First-principles data

| compound | symmetry | system | method | remark | result | experiment |
|---|---|---|---|---|---|---|
| LaHfSbO5 | C2/m | - | r2SCAN+rVV10 | - | formation energy -3.0 eV per atom | - |
| Mo12Fe12C5 | No. 216 | - | r2SCAN meta-GGA | - | formation energy 0.0 eV per atom | - |
| silicon ditelluride (SiTe2) | No. 122 | - | r2SCAN meta-GGA | - | volume 35 Å³ per atom | - |
| Sc3Co2Pd4Sn3 | No. 139 | - | DFT-LDA | - | density 9.12 g/cm³; energy above competing phases 11 meV/atom; states at Fermi level 0.44 per eV per atom | - |
| Ni2MoO5 | P-1 | - | r2SCAN+U | - | volume 10 Å³ per atom | - |
| Na4IrO4 | No. 87 | - | r2SCAN meta-GGA | - | formation energy -1.4 eV per atom | - |
| V4SiAs4 | No. 11 | - | r2SCAN+rVV10 | - | magnetic moment 0.0 μB per atom | - |
| (100)-oriented K2Se2O7 surface | No. 15 | - | r2SCAN meta-GGA | - | surface energy 0.2 J/m² | - |
| K2MoBr6 | No. 128 | - | r2SCAN+U+rVV10 | - | density 3.96 g/cm³; energy above competing phases -4 meV/atom | - |
| Y2PtO5 | No. 62 | - | r2SCAN meta-GGA | - | density 6.88 g/cm³; energy above competing phases 226 meV/atom; cohesive energy 6.04 eV/atom | - |
| (001)-oriented CrRu4Ga3 surface | No. 139 | - | r2SCAN meta-GGA | - | work function 4.5 eV | - |
| BeMn2F6 | No. 15 | - | r2SCAN+U | - | largest atomic moment 4.30 μB; magnetisation 0.00 T; lead of parallel spins over the best other order -9 meV per magnetic atom | - |
| (01-15)-oriented Rb8C2I3Br3 surface | No. 166 | - | r2SCAN meta-GGA | - | surface energy 0.2 J/m² | - |
| ScCoPdIn | No. 216 | - | r2SCAN meta-GGA | - | bulk modulus 122 GPa | - |
| LuY7Cu8Ge8 | No. 156 | no spin | r2SCAN+rVV10 | - | bulk modulus 87 GPa | - |
| vanadium monoxide (VO) | No. 12 | - | r2SCAN+U | - | volume 10 Å³ per atom | VO (Fm-3m): volume = 8.74 Å³/atom (diffraction) |
| YBiCoS5 | No. 2 | - | r2SCAN+rVV10 | - | density 5.15 g/cm³; energy above competing phases 192 meV/atom; cohesive energy 4.30 eV/atom | - |
| sodium tetratungstate (Na2W4O13) | No. 2 | - | HSEsol | - | formation energy -2.1 eV per atom | - |
| cadmium diarsenide (CdAs2) | No. 98 | - | HSE06 hybrid DFT | - | calculated least direct gap 1.50 eV | - |
| InGaS3 | No. 36 | - | the Wannier-Mott model (on r2SCAN's masses and permittivity) | by the Wannier-Mott model | calculated binding energy of the exciton that the optical gap counts 0.08 eV | - |
| CaGeO4 | No. 1 | - | r2SCAN meta-GGA | - | formation energy -2.0 eV per atom | - |
| Co2PdZn2 | I4/mmm | - | r2SCAN meta-GGA | the magnetic order is undecided | largest atomic moment 1.92 μB; magnetisation 0.65 T; size of the spin polarisation at Fermi level 36 %; lead of parallel spins over the best other order 4 meV per magnetic atom | - |
| DyZr3N2 | No. 12 | - | r2SCAN meta-GGA | - | density 7.41 g/cm³; energy above competing phases 62 meV/atom; states at Fermi level 0.50 per eV per atom | - |
| VN | P63/mmc | (0001) surface | r2SCAN meta-GGA | - | work function 3.5 eV | VN (Fm-3m): work function = 3.56 eV |